At the DFT-PBEsol level, Hf3Zn in P4/mmm shows a mean atomic volume of 20 Å³ per atom.

At the DFT-r2SCAN level, Ga2In4N3As3 in Pmm2 shows a mean atomic volume of 20 Å³ per atom.

At the DFT-r2SCAN level, Co2Nb in Fd-3m shows a mean atomic volume of 12 Å³ per atom. In the lab, it shows a volume of 12.95 Å³/atom (diffraction).

According to SCAN, CN3NbW3 in P-6m2 has a mean atomic volume of 10 Å³ per atom.

According to rSCAN, Ca2SSe in R-3m (-1.5% (0001) biaxial strain) has a mean atomic volume of 24 Å³ per atom.

According to DFT-HSE06, AlAs3Ga3P in R3m (-1.2% (11-20) biaxial strain) has a mean atomic volume of 22 Å³ per atom.

According to DFT-PBEsol, Hf4PdGa in I422 has a mean atomic volume of 19 Å³ per atom.

According to rigid-ion Morse (force field), GeO4Sn in I-4m2 (under 15 GPa pressure) has a mean atomic volume of 11 Å³ per atom.

At the DFT-PBEsol level, BaI6K2Sr in R3 shows a mean atomic volume of 48 Å³ per atom.

At the vdW-DF3-opt1 level, Al4CaZn3 in P4/mmm shows a mean atomic volume of 18 Å³ per atom.

At the vdW-DF2 level, CuLuS2 in R-3m shows a mean atomic volume of 20 Å³ per atom. Measurements on CuLuS2 (Pnma) find a volume of 20.06 Å³/atom (diffraction).

According to rigid-ion Morse (force field), alpha-PbO2-type GeO2 in Pbcn (-1.5% biaxial strain in the (001) plane) has a mean atomic volume of 9 Å³ per atom. Measurements on unstrained GeO2 (P42/mnm) find a volume of 9.22 Å³/atom (diffraction).

According to DFT-PBEsol, CaO4S in Pmn2_1 has a mean atomic volume of 13 Å³ per atom. Measurements on CaO4S (Cmcm) find a volume of 12.71 Å³/atom (diffraction).

At the DFT-PBEsol level, BiInO3 in R3c shows a mean atomic volume of 14 Å³ per atom. When BiInO3 (Pna21) is measured, the volume is 13.99 Å³/atom (diffraction).

At the DFT-PBEsol level, Co2HfSi2 in I4/mmm shows a mean atomic volume of 13 Å³ per atom.

According to DFT-PBEsol, A15 AuNb3 (+0.5% (110) biaxial strain) has a mean atomic volume of 17 Å³ per atom. Experimentally, unstrained AuNb3 (Pm-3n) has a volume of 17.56 Å³/atom (diffraction).

According to DFT-r2SCAN, PdSi2Ta2 in Immm has a mean atomic volume of 15 Å³ per atom.

According to PET-MAD-S 1.6 (machine-learned potential), RuRh2 in I4/mmm has a mean atomic volume of 14 Å³ per atom.

According to DFT-HSE06, ErTe2Tl in R-3m (remark: not the ground state; doubtful: the run may have ended in a false, metastable or unconverged electronic or spin state) has a mean atomic volume of 35 Å³ per atom.

According to PET-OMAD-S (machine-learned potential), Ag2GeHgSSe3 in Cm (+0.5% (001) biaxial strain) has a mean atomic volume of 25 Å³ per atom.

According to DFT-r2SCAN, Br6Na2Te in Fm-3m has a mean atomic volume of 33 Å³ per atom.

According to PET-OMat-S (machine-learned potential), HfZrIn in P4/nmm has a mean atomic volume of 23 Å³ per atom.

According to PET-OMat-S (machine-learned potential), AlGaIn2P4 in Cm (-3.6% (100) biaxial strain) has a mean atomic volume of 22 Å³ per atom.

According to rVV10, HfS3Se5V3 in Pm has a mean atomic volume of 21 Å³ per atom.

According to MS-PBEl, PbSi3 in P-4m2 has a mean atomic volume of 24 Å³ per atom.

According to PBEsol0+SOC, O3SeSnSr2 in Ama2 has a mean atomic volume of 20 Å³ per atom.

According to optB86b-vdW, Ir3Re in P6_3/mmc has a mean atomic volume of 14 Å³ per atom.

According to DFT-HSE06, C2SiTi in R3m (+1% (0001) biaxial strain) has a mean atomic volume of 12 Å³ per atom.

At the mBEEF level, antiperovskite AlCTi3 shows a mean atomic volume of 14 Å³ per atom.

According to DFT (LDA), Cd3MgSSeTe2 in Pm has a mean atomic volume of 28 Å³ per atom.

According to PBEsol+SOC, CsH2N in P1 has a mean atomic volume of 18 Å³ per atom.

According to DFT (LDA), GeSn3Te4 in Pm-3m has a mean atomic volume of 29 Å³ per atom.